First-principles data

[GGA-PBEsol] trigonal Co-Al compound CoAl2 (No. 164), spins ferromagnetic: net spin moment = 0.1 μB/atom
[revTPSS] tetragonal lead arsenide Pb4As (No. 139), +4.5% shear strain between [100] and [001]: electronic DOS in a window of about ±0.2 eV centered on the Fermi energy = 0.494 states/eV per atom
[rev-vdW-DF2] Pb4SSe3 (Pmm2) (remark: doubtful): unit cell dimension a = 4.306 Å
[GGA-PBE] NaNbS2 (P63/mmc), -2.4% biaxial strain in the (10-10) plane: V/N = 17 Å3/atom [experiment: unstrained NaNbS2 (P63/mmc): volume = 17.81 Å³/atom (diffraction)]
[GGA-PBEsol] hexagonal potassium antimonide (K3Sb) (No. 194), +2% biaxial strain in the (0001) plane: V/N = 43 Å3/atom [experiment: unstrained K3Sb (P63/mmc): volume = 42.02 Å³/atom (diffraction)]
[LAK] Os (P63/mmc), at 2.5 GPa: electronic DOS in a window of about ±0.2 eV centered on the Fermi energy = 0.557 states/eV per atom, Fermi-surface average of v_F = 8.208 10⁵ m/s
[WC] alpha-gallium nitride, +0.75% biaxial strain in the (0001) plane: calculated bandgap = 1.8 eV [experiment: unstrained GaN (wurtzite, P63mc): band gap = 3.5 eV]
[LDA] tetragonal barium tungsten antimonide BaWSb2 (No. 139) (remark: doubtful: it includes the strain energy of another functional's geometry): E_f = -0.3 eV per atom
[rev-vdW-DF2] monoclinic Sn2Ge2Se3Te (No. 6): E_f = -0.3 eV per atom
[MS2] orthorhombic barium strontium zirconium oxide BaSrZr2O6 (No. 44) (remark: doubtful: it includes the strain energy of another functional's geometry): E_f = -3.5 eV per atom
[HSEsol] orthorhombic Sn2CSi5 (No. 35): calculated bandgap = 0.0 eV
[HSE06@PBE] monoclinic GaAl5P5Sb (No. 8): calculated lowest direct bandgap = 1.567 eV
[TPSS] tetragonal lead titanate (PbTiO3) (No. 127) (remark: doubtful: it includes the strain energy of another functional's geometry): E_f = -2.4 eV per atom [experiment: PbTiO3 (P4mm): formation enthalpy = -2.476 eV/atom (298 K, Kubaschewski's thermochemical tables)]
[RPBE] rhombohedral cadmium manganese telluride Cd3Mn2Te5 (No. 166), no spin: electronic DOS in a window of about ±0.4 eV centered on the Fermi energy = 0.904 states/eV per atom, ΔE vs. FM start = 1573 meV per Mn atom
[GGA-PBE] hexagonal FeBC (No. 186), +1% biaxial strain in the (11-20) plane: calculated bandgap = 0.0 eV
[GGA-PBEsol] Y6ScGaN8 (P2/m), +2.4% biaxial strain in the (001) plane, other dimensions held (remark: doubtful: the gap is so narrow that the bands may be inverted): m_e* = 0.20 m₀
[GGA-PBE] Ca2SSe (P-6m2) (remark: without LO-TO splitting): ω_max(Γ) = 220 cm^-1
[GGA-PBE] orthorhombic CaCdSSe (No. 25): V/N = 31 Å3/atom
[GGA-PBE] FeB-type hafnium monosilicide (No. 62), -1% biaxial strain in the (001) plane: maximum first-shell Si–neighbour separation r_max = 2.882 Å, (001) out-of-plane strain = 0.540 %
[PBE+D3(BJ)] trigonal ordered PtSe1.5Te0.5 (No. 164), +1% biaxial strain in the (0001) plane: V/N = 21 Å3/atom
[GGA-PBE] tetragonal lead tin titanium oxide Pb2SnTi3O9 (No. 123): orientationally averaged effective hole mass (harmonic average) = 0.425 m₀
[LDA] cubic lead metasilicate (PbSiO3) (No. 221), +2.25% shear strain between [001] and [110]: calculated bandgap = 1.8 eV
[r²SCAN] cubic indium aluminum oxide InAlO3 (No. 221): electronic DOS in a window of about ±0.2 eV centered on the Fermi energy = 0.189 states/eV per atom
[HSE06] ordered In0.5Ga0.5S, 2D sheet: calculated bandgap = 2.7 eV
[GGA-PBE] cubic BaSrHfRuO6 (No. 216): net spin moment = 0.2 μB/atom
[SevenNet-0 (machine-learned potential)] monoclinic MnVO2S2 (No. 6), at 8 GPa (remark: doubtful: it relaxed to a cell whose proportions differ from the given one's by over 8%): V/N = 13 Å3/atom
[MACE-MPA-0 (machine-learned potential)] IrCu2Ni (P3m1): V/N = 13 Å3/atom
[GGA-PBEsol] hexagonal Fe-Co-Pt compound Fe2CoPt (No. 187): E_f = 0.1 eV per atom
[r²SCAN] rock-salt BaSe (Fm-3m): calculated bandgap = 2.3 eV [experiment: band gap = 3.7 eV]
[optB86b-vdW] hexagonal hafnium manganese tin germanide HfMn6Sn4Ge2 (No. 191): electronic DOS in a window of about ±0.4 eV centered on the Fermi energy = 0.574 states/eV per atom, spin polarization near the Fermi level = -3.14 %, largest atomic spin magnetic moment = 2.171 μ_B
[GGA-PBE] rock salt gallium arsenide: crystallographic density D_x = 6.128 g cm⁻³, nearest-neighbor distance averaged over all atoms = 2.696 Å, unit cell dimension a = 5.392 Å, minimum Ga–neighbor distance d_min = 2.696 Å [experiment: GaAs (zincblende, F-43m): density = 5.32 g/cm³ (300 K)]
[r²SCAN] orthorhombic barium bismuth tantalum oxide Ba2BiTaO6 (No. 25): lowest Γ-point phonon frequency excluding acoustic modes (imaginary reported as negative) = -39.43 cm^-1